DFT results

Q: What does DFT (PBEsol) give for LaCeTiAlO6 (space group No. 146)?
A: The total magnetic moment per atom is 0.20 μB per atom.

Q: What does rVV10 give for ScAgO2 (space group No. 194) ((0001) in-plane biaxial strain of +1%)?
A: The calculated bandgap energy is 2.32 eV.
When unstrained ScAgO2 (R-3m) is measured, the optical gap is 3.8 eV (powder, diffuse reflectance).

Task: estimate the PBEsol+D3 result for cinnabar (HgS) (space group No. 154) (under biaxial strain of +1.6% in the (11-20) plane, other dimensions fixed).
Answer: lowest ω_opt(Γ) (< 0 if imaginary) 38.67 1/cm

Q: What does DFT (PBEsol) give for Ag2CS3 (space group No. 11)?
A: The K_0 is 30 GPa.

Q: What does r²SCAN+rVV10 give for Ni2Ge (space group No. 194) ((11-20) in-plane biaxial strain of +0.5%)?
A: The average volume per atom is 11.4 Å³ per atom.

Q: What does PET-OMat-S (machine-learned potential) give for MgW2Si2 (space group P4/mbm)?
A: The c44 is 113.9 GPa, the Hill-averaged Poisson ratio is 0.263, the isotropic aggregate V_P is 5.492 km/s, the aggregate shear-wave velocity V_S is 3.115 km/s and the Debye temperature from elastic constants is 419.8 K.

Task: estimate the PBEsol0 result for Li2CuRh3S6 (space group No. 148) (remark: doubtful: the cell and its end members may not have kept one structure).
Answer: excess enthalpy over a mechanical mixture of P-3m1 LiRhS2 and P-3m1 CuRhS2 0.242 meV atom⁻¹

Q: What does DFT-LDA give for Ni3Sn4 (space group No. 12)?
A: The average volume per atom is 16.9 Å³ per atom.
In experiments on it, the volume is 17.86 Å³/atom (diffraction).

Q: What does PBEsol+D3(BJ) give for LiAlTe2 (space group No. 156)?
A: The calculated direct band gap is 1.288 eV.

Task: estimate the HSE12 result for Pt4Cu (space group No. 139).
Answer: average volume per atom 14.5 Å³ per atom

Q: What does HISS give for Be5Ti (space group No. 191) (at the lattice parameters of Be5Hf)?
A: The calculated bandgap energy is 0.00 eV.

Q: What does r²SCAN+D4 give for In2H2O2SeS (space group Pm)?
A: The m_e* is 0.23 m0.

Task: estimate the DFT (PBEsol) result for ordered Sc0.5In0.5N (space group No. 10).
Answer: average volume per atom 11.9 Å³ per atom

Q: What does DFT (PBEsol) give for ScAl2B2N5 (space group Imm2)?
A: The hole conductivity effective mass (directional harmonic mean) is 1.786 m0, the Hill-averaged shear modulus G_H is 81.63 GPa, the Young's modulus E in the Hill approximation is 218.7 GPa, the Hill-averaged Poisson ratio is 0.339 and the isotropic aggregate V_P is 9.796 km/s.

Q: What does hybrid DFT (HSE06) give for Ba3SrSn2S8 (space group No. 5)?
A: The density is 3.941 g/cc, the ⟨d_NN⟩ is 2.578 Å, the lattice constant a is 10.80 Å, the length of lattice vector b is 7.647 Å, the c-axis lattice parameter is 10.14 Å and the ∠(a, c) of the conventional cell is 91.20 °.

Task: estimate the DFT (PBEsol) result for K2InBiI5Br (space group No. 1).
Answer: hole conductivity effective mass (directional harmonic mean) 0.206 m0, Hill-averaged shear modulus G_H 4.21 GPa, Young's modulus E in the Hill approximation 11.46 GPa, highest Γ-point phonon frequency of the simulation cell 118.0 1/cm, excess enthalpy over a mechanical mixture of R3 K2InBiBr6 and R3 K2InBiI6 1.381 meV atom⁻¹ and Hill-averaged Poisson ratio 0.361

Task: estimate the DFT-LDA result for LaFBr2 (space group No. 194) (uniaxially strained by +1.5% along [11-20]).
Answer: energy difference ΔE with respect to the unstrained lattice 1.373 meV atom⁻¹ and σ_uniaxial (tensile > 0) 1.174 GPa

Task: estimate the DFT (r2SCAN) result for SrCa2Zn (space group No. 99).
Answer: E_f -0.10 eV/atom

Q: What does MACE-MPA-0 (machine-learned potential) give for Sc4S (space group No. 166) (remark: without LO-TO splitting)?
A: The maximum zone-center phonon frequency (no LO-TO splitting) is 322 1/cm.

Q: What does MN12-SX give for calcite CaCO3?
A: The calculated direct band gap is 7.411 eV.

Task: estimate the DFT (r2SCAN) result for CsK2TlF4 (space group Cm).
Answer: Cs–neighbour distance averaged over the 6 closest atoms 2.844 Å and K–neighbour distance averaged over the 6 closest atoms 2.825 Å

Task: estimate the DFT (r2SCAN) result for W2NbIr (space group P42/mmc) (on the lattice of Ta2NbIr).
Answer: DOS within ~0.2 eV of E_F 1.150 states/eV per atom

Task: estimate the DFT-LDA result for Sr2Sn4Te5S (space group No. 12) (remark: doubtful: the cell and its end members may not have kept one structure).
Answer: excess enthalpy over a mechanical mixture of Immm SrSn2Te3 and Immm SrSn2S3 14.81 meV atom⁻¹

Q: What does DFT (r2SCAN) give for AgScGeO4 (space group No. 82)?
A: The average volume per atom is 16.3 Å³ per atom.

Q: What does DFT (r2SCAN) give for ordered Ge0.1Sn0.9 (space group No. 160) ((0001) in-plane biaxial strain of +3%)?
A: The strain along the (0001) plane normal is -1.439 %.

Task: estimate the DFT (r2SCAN) result for SrPt4O8 (space group No. 166).
Answer: average volume per atom 15.6 Å³ per atom

Task: estimate the DFT (PBEsol) result for CuPt2NiAl4 (space group No. 65).
Answer: E_f -0.70 eV/atom

Task: estimate the r²SCAN+rVV10 result for BaCaNi (space group No. 11) (uniaxially strained by +2% along [100]).
Answer: average volume per atom 34.7 Å³ per atom

Task: estimate the DFT (PBEsol) result for MgNbZn2 (space group No. 225).
Answer: average volume per atom 15.9 Å³ per atom

Q: What does DFT (r2SCAN) give for Rb6Cl2I3Br (space group No. 5)?
A: The E_f is -2.00 eV/atom.

Task: estimate the TASK result for Rb2AsCl5 (space group No. 107) (remark: doubtful).
Answer: m_e* 1.18 m0

Q: What does DFT-LDA give for TaZr2SiC4 (space group No. 156) (pressurized to 4.5 GPa)?
A: The DOS within ~0.2 eV of E_F is 0.443 states/eV per atom.